DFT results

formula & space group & system & functional & remark & result & experiment \\
\hline
tetragonal BaLa3 & P4/mmm & - & BEEF-vdW & - & formation energy 0.08 eV/atom & - \\
monoclinic MgMoSe4 & C2/c & - & rVV10 & - & DOS within ~0.4 eV of EF 0.410 states/eV per atom; highest phonon frequency at q = 0 for the cell used in the calculation 309.0 1/cm & - \\
β-germanium nitride & P6_3/m & +1.2% [1-100]/[11-20] shear strain & EV93 & - & average electronic part of the relative permittivity 4.791; n_avg (long-wavelength limit, mean over directions) 2.189 & unstrained Ge3N4 (Fd-3m): refractive index 2.4 (Brillouin scattering combined with laser ultrasonics) \\
cubic InRhPdZn & F-43m & with the lattice vectors of CdRhPdZn & PET-OMAD-S (machine-learned potential) & without LO-TO splitting & maximum zone-center phonon frequency (no LO-TO splitting) 198 1/cm & - \\
SnVAsO6 & P312 & - & TASK & not the ground state & net magnetization 0.22 μ_B/atom & - \\
tetragonal HfTi2GaB & P4/mmm & - & AM05 & - & volume per atom 16.0 A^3/atom & - \\
rhombohedral CaTiSb2 & R3m & - & HSE06 & - & calculated bandgap energy 0.00 eV & - \\
rhombohedral VO3 & R-3m & - & GGA-PBEsol & doubtful & volume per atom 12.2 A^3/atom & - \\
rhombohedral B6Ge & R-3m & - & r²SCAN & - & theoretical density 3.425 g/cm3; mean nearest-neighbor separation 1.793 Å; unit-cell edge length a 6.244 Å; lattice constant c 11.84 Å; average Ge-site bond length (3 nearest neighbors) 2.001 Å & - \\
monoclinic ZnInGaSnN4 & Pm & - & optB88-vdW & - & calculated bandgap energy 0.00 eV & - \\
VClBr3 & Pmn21 & at 3 GPa & r²SCAN+rVV10 & - & largest on-site spin moment 0.978 Bohr magnetons & - \\
cubic magnesium hexafluorotitanate (MgTiF6) & Fm-3m & with the lattice vectors of MgHfF6 & r²SCAN0 & - & calculated bandgap energy 7.84 eV & - \\
tetragonal BeZnTe2 & P-4m2 & +1.6% strain applied along the [110] axis & PET-OMat-S (machine-learned potential) & - & strain energy 1.176 meV per atom; uniaxial stress σ (positive in tension) 0.891 GPa & - \\
tetragonal InScCu2O2Te2 & P4mm & P = 15 GPa & GGA-PBEsol & - & lowest zone-centre optic mode frequency (negative when imaginary) 85.22 1/cm & - \\
monoclinic InSb3SeTe5 & Pm & - & LDA & - & formation energy -0.18 eV/atom & - \\
tetragonal Rb2VF4 & I4/mmm & under biaxial strain of +1% in the (001) plane, other dimensions fixed & r²SCAN & - & net magnetization 0.00 μ_B/atom & - \\